Computed values

Task: estimate the PBEsol+DMFT result for Mg1 O6 Rh2 (P-31m).
Answer: largest screened d-shell local moment in the paramagnetic phase 0.339 Bohr magnetons, highest instantaneous on-site magnetic moment of the d electrons 1.497 Bohr magnetons and quasiparticle mass renormalisation 1.237

Task: estimate the PET-OMAD-S+D3(BJ) (machine-learned potential) result for bixbyite In2O3 (Ia-3) (+1.2% biaxial strain in the (001) plane).
Answer: cell volume per atom 13 Å³ per atom
As measured, unstrained In2O3 (Ia-3) has a volume of 12.94 Å³/atom (diffraction).

Task: estimate the PET-MAD-S 1.6 (machine-learned potential) result for ZrPdSn (F-43m) (-1% biaxial strain in the (111) plane).
Answer: energy relative to the unstrained structure 2.947 meV/atom and ⟨σ$_{∥}$⟩ (tension positive) -2.274 GPa

Task: estimate the HSE06 result for Ca2AuGa3 (Cm) (-1.6% uniaxial strain along [001]).
Answer: calculated electronic band gap 0.0 eV

Q: What does PBEsol give for Pt2CuAu (I4/mmm) (on the lattice of Pt2CuZn)?
A: The bulk resistivity at room temperature is 8 μΩ-cm.

Task: estimate the r2SCAN+rVV10 result for As5 B1 In4 (R3m) (lattice parameters set to Ga$_{4}$BAs$_{5}$ values).
Answer: average DOS within approximately ±0.2 eV of the Fermi level 0.041 states/eV per atom

Task: estimate the r2SCAN result for Ba9 Se1 Te2 (C2/m).
Answer: E$_{f}$ -1.0 eV per atom

Task: estimate the AM05 result for Au1 Mn1 Sb1 (P4/nmm) (remark: not the ground state).
Answer: E$_{f}$ 0.3 eV per atom

Task: estimate the PBEsol result for 2H-aluminum nitride ((10-10) plane strained biaxially by -3.6%, remaining dimensions unchanged).
Answer: calculated electronic band gap 4.6 eV
As measured, unstrained AlN (adamantine, P63mc) has a band gap of 6.2 eV (300 K).

Q: What does HSE06 give for barium aluminum tantalate (Ba$_{2}$AlTaO$_{6}$) (P4/mmm)?
A: The calculated electronic band gap is 2.3 eV.

Q: What does r2SCAN+D3(BJ) give for zirconium tungstate (ZrW$_{2}$O$_{8}$) (P-3m1) (remark: without LO-TO splitting)?
A: The highest phonon wavenumber at q = 0 (without LO–TO splitting) is 1052 cm-1.
As measured, ZrW2O8 (P213) has a highest zone-centre phonon of 1030 cm⁻¹ (powder, 298 K, Raman).

Q: What does TPSS give for calcium iodide (CaI$_{2}$) (P-62m)?
A: The calculated minimum vertical band gap is 3.168 eV.

Task: estimate the MACE-MPA-0 (machine-learned potential) result for Cr1 Fe4 Pd1 (F-43m).
Answer: bulk elastic modulus 196 GPa

Task: estimate the r2SCAN0 result for Bi2 Cs1 F7 (Cmmm) (under 5 GPa pressure).
Answer: calculated electronic band gap 5.9 eV

Q: What does PBEsol+SOC give for Br4 I2 Rb2 V1 (C2/m)?
A: The net magnetization is 0.1 μ_B/atom.

Task: estimate the optPBE-vdW result for Al1 In2 P3 (Cm).
Answer: average DOS within approximately ±0.2 eV of the Fermi level 0.317 states/eV per atom

Q: What does PET-MAD-S 1.6 (machine-learned potential) give for Rh1 Sr2 Zn1 (Amm2)?
A: The Voigt–Reuss–Hill shear modulus is 18.57 GPa, the VRH Young's modulus is 46.84 GPa, the polycrystalline Poisson's ratio ν (Hill average) is 0.261, the v$_{L}$ (polycrystal) is 3.355 km/s, the S-wave velocity of the polycrystalline material is 1.907 km/s and the θ$_{D}$ from elastic constants is 208.0 K.

Q: What does r2SCAN+SOC give for La1 Si3 (Pmmn)?
A: The cell volume per atom is 20 Å³ per atom.

Q: What does LDA give for Co1 Fe1 Nb1 Si1 (F-43m)?
A: The net magnetization is 0.5 μ_B/atom.

Q: What does PBEsol give for Br6 Ge1 Rb1 Sb1 (P312)?
A: The average electron effective mass is 0.60 mₑ.

Task: estimate the PBEsol+SOC result for Fe2Ga2Ge (C2/m) (remark: not the ground state).
Answer: average DOS within approximately ±0.4 eV of the Fermi level 0.817 states/eV per atom, largest local magnetic moment (spin contribution) 1.700 Bohr magnetons and highest atom-resolved orbital moment m$_{L}$ in absolute value 0.069 Bohr magnetons

Task: estimate the HSE06 result for MgCd5Te6 (R3).
Answer: calculated minimum vertical band gap 1.827 eV

Task: estimate the r2SCAN+SOC result for Mg4SSeTe2 (Amm2).
Answer: calculated minimum vertical band gap 2.162 eV

Q: What does r2SCAN give for Al1 Co1 Ir1 Ti1 (Pmmm)?
A: The average DOS within approximately ±0.2 eV of the Fermi level is 0.330 states/eV per atom, the avg. Fermi velocity v$_{F}$ is 4.088 10⁵ m/s, the DOS spin polarization near E$_{F}$ is 90.91 % and the largest local magnetic moment (spin contribution) is 1.313 Bohr magnetons.

Task: estimate the PBEsol result for ZnC$_{4}$H$_{4}$SeS$_{3}$ (P1) (under 2 GPa pressure) (remark: without LO-TO splitting).
Answer: highest phonon wavenumber at q = 0 (without LO–TO splitting) 2967 cm-1

Q: What does r2SCAN give for Al3 As4 N2 Sb3 (P3m1) (remark: without LO-TO splitting)?
A: The highest phonon wavenumber at q = 0 (without LO–TO splitting) is 608 cm-1.

Q: What does r2SCAN give for Ir2 Rh1 Ta3 Zr6 (Cmmm) (biaxially strained by +0.75% in the (100) plane)?
A: The average DOS within approximately ±0.4 eV of the Fermi level is 0.834 states/eV per atom, the energy relative to the unstrained structure is 1.529 meV/atom and the ⟨σ$_{∥}$⟩ (tension positive) is 1.730 GPa.

Q: What does HISS+SOC give for Ag1 Hf1 Zr4 (P4/mmm)?
A: The average DOS within approximately ±0.2 eV of the Fermi level is 0.819 states/eV per atom.

Q: What does PET-MAD-S 1.6 (machine-learned potential) give for Hg3 Se1 Te5 Zn3 (P3m1)?
A: The elastic tensor component C$_{44}$ is 15.13 GPa, the polycrystalline Poisson's ratio ν (Hill average) is 0.326, the v$_{L}$ (polycrystal) is 3.139 km/s, the S-wave velocity of the polycrystalline material is 1.596 km/s and the θ$_{D}$ from elastic constants is 169.6 K.

Q: What does HSE06 give for PdPtNi2 (P4/mmm)?
A: The bulk elastic modulus is 175 GPa.

Task: estimate the HSE06 result for Al1 B2 Ru2 (P4/mbm).
Answer: calculated electronic band gap 0.0 eV

Task: estimate the PBE0 result for As3 Ga1 In4 P2 (R3m) (under 3 GPa pressure).
Answer: cell volume per atom 25 Å³ per atom